Calculated properties

- orthorhombic Au2PbP2 (space group Cmcm), neutral gold antisite on the lead site, 30-atom cell, from the pure elements: PET-MAD-S 1.6 (machine-learned potential) defect formation energy 0.38 eV
- L12 AuCu3, (111) facet, 6.6 Å film: DFT-PBE surface energy σ 1.14 J m⁻²
- orthorhombic W2MoO9 (space group Cmmm): DFT-PBE formation energy from the elements -2.06 eV per atom
- wurtzite GaAs (space group P6_3mc), (10-10) facet, 3.5 Å film: rSCAN (remark: doubtful: it includes the strain energy of another functional's geometry) surface energy σ 0.50 J m⁻²; vs experiment: GaAs (zinc-blende, F-43m): surface energy 0.86 J/m² ((110) face)
- orthorhombic RbK2B2Ta3O12 (space group Amm2): mBJ (remark: doubtful) directional harmonic mean hole mass ⟨1/m_h*⟩⁻¹ 3.528 m_e
- monoclinic TiMoN2O2 (space group C2/m), (001) facet, 6.3 Å film: DFT-PBEsol mean NN distance 1.828 Å, slab thickness d between the centres of the outermost atoms 4.553 Å, minimum distance between any two atoms 1.718 Å
- rhombohedral BaTiO3 (space group R3m), In substituting for Ti, 1 in 7: rSCAN (remark: doubtful) cell spin magnetic moment 1 μ_B
- TiTe2, substitutional antimony impurity at the titanium site in a sheet, 25% Sb: WC density of states N(E) averaged over approximately E_F ± 0.4 eV 0.477 states/eV per atom
- ScAlSi2O7 (space group C2): DFT-r2SCAN directional harmonic mean hole mass ⟨1/m_h*⟩⁻¹ 2.506 m_e
- rutile HfO2, (001) facet, 11.2 Å film: MACE-MPA-0 (machine-learned potential) surface energy σ 1.95 J m⁻²
- tetragonal ReNCl4 (space group I4), substitutional molybdenum impurity at the rhenium site, 1 in 4: r2SCAN+rVV10 cell spin magnetic moment 1 μ_B, maximum local spin moment 0.210 μ_B
- orthorhombic InAl2Sb3 (space group Imm2), (010) facet, 20.2 Å film: DFT-r2SCAN surface energy σ 0.64 J m⁻²
- trigonal MgZnO2 (space group P3m1), substitutional copper impurity at the zinc site (site 2 of 2), 1 in 8: DFT-HSE06 theoretical widest band gap in the vicinity of the Fermi level 1.561 eV, theoretical E_LUMO − E_HOMO 0.000 eV, cell spin magnetic moment 1 μ_B, maximum local spin moment 0.622 μ_B; vs experiment: MgZnO2 (alloy, P63mc): band gap 4.5 eV (film)
- orthorhombic Ta2O5 (space group Pmmn), (010) facet, 13.1 Å film: DFT-PBE mean NN distance 1.916 Å, slab thickness d between the centres of the outermost atoms 11.06 Å, minimum distance between any two atoms 1.865 Å
- hexagonal HgS (space group P6_3mc), neutral mercury vacancy (site 3 of 3), 36-atom cell, S-rich: DFT-PBE defect formation energy 2.10 eV
- umangite (Cu3Se2): MACE-MPA-0 (machine-learned potential) formation energy from the elements -0.14 eV per atom; vs experiment: formation enthalpy -94.6 kJ/mol, or -0.1961 eV/atom (powder, 298.15 K, EMF)
- Ge (space group Cmcm): Tersoff (force field) cell volume per atom 22.6 Å3/atom; vs experiment: Ge (Fd-3m): volume 22.63 Å³/atom (diffraction)
- rhombohedral Ge4TeSe3 (space group R3m), substitutional antimony impurity at the tellurium site, 1 in 4: DFT-PBEsol a 7.912 Å, unit-cell parameter c 10.17 Å, avg. dopant–NN distance (6 neighbors) 2.811 Å, lattice volume change on a per-atom basis -0.963 %
- GeSi2N4 (space group Pm), neutral Si-on-Ge antisite (site 2 of 2), 28-atom cell: HSE06@PBE theoretical widest band gap in the vicinity of the Fermi level 4.995 eV, theoretical E_LUMO − E_HOMO 4.995 eV
- rhombohedral PbSnSSe (space group R3m), neutral tin antisite on the sulfur site, 28-atom cell, from the pure elements: DFT-r2SCAN (remark: doubtful: it includes the strain energy of another functional's geometry) defect formation energy 2.61 eV
- orthorhombic Ba2SrTi3O9 (space group Cmmm): DFT-PBEsol m_e* 0.56 m_e
- B1 RbF, (001) facet, 5.7 Å film: DFT-r2SCAN E_vac − E_CBM 0.41 eV
- trigonal CdZn3O4 (space group P3m1), neutral oxygen vacancy (site 2 of 4), 32-atom cell, from the pure elements: DFT-PBEsol defect formation energy 3.99 eV
- monoclinic MgZn5S3Te3 (space group Pm), substitutional copper impurity at the zinc site (site 2 of 5), 1 in 10: DFT-PBEsol (remark: doubtful) cell spin magnetic moment 0.278 μ_B, maximum local spin moment 0.050 μ_B
- La3Y (space group P63/mmc), Sr substituting for Y, 1 in 6: DFT-PBE density of states N(E) averaged over approximately E_F ± 0.4 eV 1.769 states/eV per atom
- PtPdSi2 (space group Pmc21), neutral Pd-on-Si antisite (next to 4 Pd, 2 Pt and 2 Si), 32-atom cell: DFT-PBE density of states N(E) averaged over approximately E_F ± 0.4 eV 0.244 states/eV per atom
- orthorhombic Y2O3 (space group Pccn), (010) facet, 18.2 Å film: DFT-PBEsol E_vac − E_CBM 1.87 eV; vs experiment: Y2O3 (Ia-3): electron affinity 1.84 eV
- orthorhombic MnP (space group Pnma), (001) facet, 11.6 Å film: DFT-PBEsol total magnetic moment per atom 0.77 μ_B/atom
- InGaAl2P4 (space group P3m1), (11-20) surface, 7.8 Å film: SCAN theoretical minimum direct band gap 2.115 eV
- rhombohedral MgInAlO4 (space group R3m): HSE06@PBE theoretical widest band gap in the vicinity of the Fermi level 4.267 eV, theoretical E_LUMO − E_HOMO 4.267 eV
- trigonal Ge5Si3 (space group P3m1): rev-vdW-DF2 theoretical E_LUMO − E_HOMO 0.161 eV
- monoclinic LiAgF4 (space group P2_1/c), (001) facet, 12.1 Å film: DFT-PBEsol mean NN distance 1.890 Å, slab thickness d between the centres of the outermost atoms 10.47 Å, minimum distance between any two atoms 1.795 Å